Calculated properties

orthorhombic Ca3Si3Zn2 (space group Cmcm) | DFT-r2SCAN | nearest-neighbour Si–Si distance 2.34 Å | dNN(Zn–Si) 2.43 Å | dNN(Ca–Si) 2.96 Å
tetragonal CuTa2Zn (space group P4mm) | DFT-r2SCAN | ε1 at 633 nm -2.2 | dielectric loss factor ε″ at 633 nm wavelength 20
ZrGeO4 (space group I41/a) | DFT-r2SCAN | effective hole mass parallel to the ab plane 2.3 m0 | c-axis hole effective mass 25 m0
BaAu2Al2 (space group I4/mmm) | DFT-r2SCAN | density of states at the Fermi level with spin-orbit coupling 0.58 per eV per atom
orthorhombic AgBiO4Zn (space group Imma) | DFT-r2SCAN | mass per unit volume 7.69 g cm⁻³
Li3YI6 (space group C2) | r²SCAN+rVV10 | volume per atom 32.9 Å3/atom
orthorhombic IrU (space group Cmcm) | DFT-r2SCAN | max. atomic-sphere spin moment ms 1.85 μ_B | ΔE (lowest non-altermagnetic order minus lowest altermagnetic order) -35 meV per magnetic atom [expt.: IrU (monoclinic, P21): ordered moment 0.6 μB (for U)]
tetragonal CaLaMgZn (space group P4mm) | DFT-r2SCAN | ε1 at 633 nm -7.6 | dielectric loss factor ε″ at 633 nm wavelength 17
hexagonal AuPdSb2Sr2 (space group P-6m2) | r²SCAN+rVV10 | imaginary part of the interband dielectric function at 0.5 eV 1.2 | imaginary part of the interband dielectric function at 0.75 eV 17 | imaginary part of the interband dielectric function at 1 eV 12 | imaginary part of the interband dielectric function at 1.25 eV 7.4 | imaginary part of the interband dielectric function at 1.5 eV 9.2 | imaginary part of the interband dielectric function at 2 eV 12
rhombohedral Po2RbSc (space group R-3m) | r²SCAN+rVV10 | E_f -1.20 eV atom⁻¹
ScNiRhPd (space group Pmmm) | DFT-r2SCAN | lightness in the CIE L*a*b* color space 78 | a* coordinate in CIELAB color space -1 | CIELAB b* -7 | CIE 1976 a,b chroma 7
orthorhombic NiZr3 (space group Cmcm) | DFT-r2SCAN | absorption cross section per unit volume of a small sphere in water from 400 to 700 nm 14 μm²/μm³ | absorption cross section per unit volume of a small sphere in water from 700 to 1350 nm 3.7 μm²/μm³
hexagonal dinickel germanide (space group P-62m) | DFT-r2SCAN | dNN(Ni–Ge) 2.32 Å
tetragonal As3BaNi4 (space group P4/mmm) | DFT-r2SCAN (remark: metallic, and in good metals electrons carry most of the heat) | bulk modulus divided by modulus of rigidity 2.68 | vl 4.43 km s⁻¹ | transverse sound velocity 2.21 km s⁻¹ | average sound velocity 2.48 km s⁻¹ | θD 285 K | glass limit of κ_lat 0.73 W m-1 K-1
Ba2BiV3O11 (space group P21/c) | DFT-r2SCAN | m*h,b 6.5 m0 | mh* (2° from a) 14 m0
NiHfF6 (space group R-3) | r²SCAN+U | electron occupation of the 3d subshell per nickel atom 8.1 | centroid of the occupied Ni 3d PDOS (E_VBM = 0) -1.29 eV | electron occupation of the 5d subshell per hafnium atom 1.4 | centroid of the occupied Hf 5d PDOS (E_VBM = 0) -3.73 eV | electron occupation of the 2p subshell per fluorine atom 5.6 | centroid of the occupied F 2p PDOS (E_VBM = 0) -2.83 eV